Within LAK, LiNbSe3 in C2/m, monoclinic (remark: doubtful) is found to have a density of states within about 0.2 eV of the Fermi level of 0.054 states/eV per atom.

Within SCAN, BaMn2P2 in I4/mmm, tetragonal is found to have a density of states within about 0.2 eV of the Fermi level of 0.526 states/eV per atom, a spin polarisation near the Fermi level of -19.85 % and a largest spin moment on one atom of 1.889 μB. Experimentally, BaMn2P2 (ThCr2Si2-type tetragonal, I4/mmm) has an ordered moment of 4.2 μB (powder, for Mn, neutron diffraction).

Within GFN1-xTB (tight binding), α-tin in Fd-3m, cubic is found to have an energy relative to the β-tin structure of 642.6 meV/atom.

Within DFT-PBEsol, ordered PbSe0.5Te0.5 in P3m1, trigonal is found to have a lowest optical phonon at the zone centre (negative if imaginary) of 28.57 cm⁻¹.

Within DFT-PBEsol, CdMnO3 in I4/mcm, tetragonal (remark: doubtful: the gap is so narrow that the bands may be inverted) is found to have an electron effective mass of 0.46 electron masses.

Within PET-OMat-S (machine-learned potential), Na2O (sodium oxide) in Pn-3m, cubic (at 2 GPa) is found to have a volume of 20.3 Å³ per atom. Experiment gives Na2O (Fm-3m) at ambient pressure a volume of 14.25 Å³/atom (diffraction).

Within DFT-PBEsol, SrAl2ZrO6 in R32 is found to have a computed band gap of 3.47 eV.

ordered HfSn0.5Si0.5O4 in I-4m2, tetragonal (biaxially strained by +2% in the (100) plane) was studied in DFT-PBE (remark: doubtful), where its hole mass (harmonic mean over directions) equals 1.701 m_e.

Within DFT-PBEsol, NiPbS2 in P-3m1 is found to have a volume of 18.2 Å³ per atom.

Within optB88-vdW, 1T-titanium diselenide in P-3m1, trigonal (at 4.5 GPa) (remark: without LO-TO splitting) is found to have a highest zone-center phonon of 309 cm⁻¹.

PbCd3Se2Te2 in R3m, rhombohedral was studied in PET-MAD-S 1.6 (machine-learned potential), where its formation energy equals -0.54 eV per atom.

AgCu2AuSn2 in I4mm, tetragonal (biaxially strained by -1% in the (100) plane) was studied in PET-MAD-S 1.6 (machine-learned potential), where its volume equals 18.2 Å³ per atom.

Within PET-OMAD-S (machine-learned potential), ZrWC in P3m1, trigonal is found to have a shear modulus (Hill average) of 76.29 GPa, a Young's modulus (Hill average) of 204.4 GPa, an elastic constant C11 of 372.0 GPa, an elastic constant C12 of 118.2 GPa, an elastic constant C13 of 138.5 GPa and an elastic constant C33 of 375.0 GPa.

Within PET-OMat-S (machine-learned potential), Cs6CuAgO2 in P-6m2, hexagonal (biaxially strained by -1.5% in the (0001) plane) is found to have a volume of 41.4 Å³ per atom.

Sn3N4 (tin nitride) in I-43d, cubic was studied in DFT-PBEsol, where its computed band gap equals 0.29 eV. Measurements on Sn3N4 (γ, spinel, Fd-3m) find a band gap of 1.55 eV.

FeNiB2 in I-4m2, tetragonal (biaxially strained by -1.5% in the (110) plane) was studied in MACE-MPA-0 (machine-learned potential), where its energy relative to the unstrained cell equals 5.406 meV/atom and its mean in-plane stress, positive in tension equals -7.656 GPa.